WC predicts that Ta (tantalum metal) [Fd-3m] has a calculated band gap of 0.00 eV. Experiment gives Ta (phase not stated) a band gap of 0 eV (a metal, no gap). PBEsol gives Fe2CuCo2NiGa2 [P-4m2] an E_form of -0.14 eV per atom. rev-vdW-DF2 predicts that Ge2 S6 Se4 Sn3 [P3m1] (remark: doubtful: the gap is so narrow that the bands may be crossed or inverted) has a calculated smallest valence-to-conduction band gap at the same k-point of 0.503 eV. r2SCAN+D3(BJ) gives CH6F6N3Sb [R-3m] an E_form of -1.35 eV per atom. PBEsol+DMFT gives Al1 C1 Fe2 Pd1 [P4/mmm] a largest paramagnetic-state d-shell local moment at long times of 1.019 μB, an instantaneous d-shell moment (maximum over sites) of 1.952 μB and a mass enhancement m*/m of 2.622. MACE-MPA-0 (machine-learned potential) gives ordered Hf0.25Zr0.75O2 [P1] ((001) in-plane biaxial strain of +0.75%) a cell volume per atom of 11.8 Å3/atom. TASK gives S2 Se8 Sn3 Ta2 [P3m1] a density of states N(E) averaged over approximately EF ± 0.4 eV of 0.265 states/eV per atom. HSE12 predicts that Au1 Sr4 Zn3 [Pmm2] has a calculated band gap of 0.00 eV. rMS-RPBEl predicts that Co3 Mn2 Sn1 [P-3m1] (in the Mn2Co3Ge lattice) has a magnetic moment per atom of 1.50 Bohr magnetons per atom. r2SCAN gives ordered Ba0.8Ca0.2Te [R-3m] ((0001) in-plane biaxial strain of -1.5%) a strain energy of 3.231 meV per atom and a mean in-plane stress (negative in compression) of -0.790 GPa. r2SCAN predicts that Fe5 Si1 Sn2 [Cmmm] (uniaxial strain ∥ [010]: +3%) (remark: not the ground state; doubtful: it relaxed to a cell whose proportions differ from the given one's by over 8%) has a cell volume per atom of 14.3 Å3/atom. MACE-MPA-0 (machine-learned potential) predicts that Cd3 Mg5 S4 Se4 [P3m1] has a cell volume per atom of 26.3 Å3/atom. r2SCAN predicts that Al3 Ru7 [C2/m] (under 8 GPa) has a cell volume per atom of 13.2 Å3/atom. PBEsol predicts that Ag3 F7 Ti1 [Cm] (remark: doubtful) has a mh* (harmonic average over directions) of 3.982 mₑ. r2SCAN predicts that Hg4 S1 Se2 Te1 [Pmm2] (under 2 GPa) has a cell volume per atom of 29.0 Å3/atom. r2SCAN+D3(BJ) gives Mo2 Re1 S8 V1 [Imm2] ((010) in-plane biaxial strain of +1.2%) an a-axis lattice constant of 3.178 Å, a unit-cell parameter b of 24.45 Å, a lattice constant c of 5.515 Å, a calculated density of 5.312 g/cc, an average nearest-neighbor distance of 2.380 Å and a shortest center-to-vertex distance in the Re coordination polyhedron of 2.378 Å. PET-OMat-S (machine-learned potential) predicts that Hg2 Pd1 Ti1 [P4/mmm] (remark: not the ground state) has a lowest optical-branch frequency at the BZ center (negative for an imaginary mode) of 20.00 1/cm. WC predicts that LiHfNO [Pmmn] (remark: doubtful: it includes the strain energy of another functional's geometry) has an E_form of -2.22 eV per atom. MS-PBEl predicts that Co11 Si5 [Pm-3m] (remark: doubtful: it includes the strain energy of another functional's geometry) has an E_form of -0.40 eV per atom. r2SCAN gives Ru7Al [Fm-3m] (remark: doubtful) a density of states N(E) averaged over approximately EF ± 0.2 eV of 1.123 states/eV per atom. MEAM (force field) predicts that Co1 Ni5 [P2/m] ((100) in-plane biaxial strain of +1%) has a cell volume per atom of 11.1 Å3/atom. B3LYP predicts that Ge6HfSe8 [R-3] has a calculated band gap of 2.10 eV. r2SCAN+D4 predicts that C1 S14 [R-3m] (under 3 GPa) has a cell volume per atom of 21.9 Å3/atom. Experiment gives C1 S14 (R-3m) at ambient pressure a volume of 25.30 Å³/atom (diffraction). HSE06 gives La4Ti3O12 [R-3] (at 6 GPa) a cell volume per atom of 11.8 Å3/atom. Experiment gives La4Ti3O12 (R-3) at ambient pressure a volume of 12.33 Å³/atom (diffraction).